{"compound": "Ba₃GeO₉Si₂", "space_group": "R3̄m", "method": "r²SCAN", "volume [Å^3/atom]": 12}
{"compound": "Nb3N", "space_group": "Pnma", "method": "GGA-PBEsol", "volume [Å^3/atom]": 15}
{"compound": "Hf₃Se₈Ta", "space_group": "P3̄m1", "system": "neutral selenium vacancy (site 1 of 4), 36-atom cell", "method": "MS-PBEl", "density of electronic states g(E) within roughly 0.4 eV on either side of the Fermi level [states/eV per atom]": 0.371}
{"compound": "Ni₃Sb", "space_group": "Pm3̄m", "method": "GGA-PBEsol", "volume [Å^3/atom]": 12, "experiment": "Ni3Sb (Pmmn): volume 13.02 Å³/atom (diffraction)"}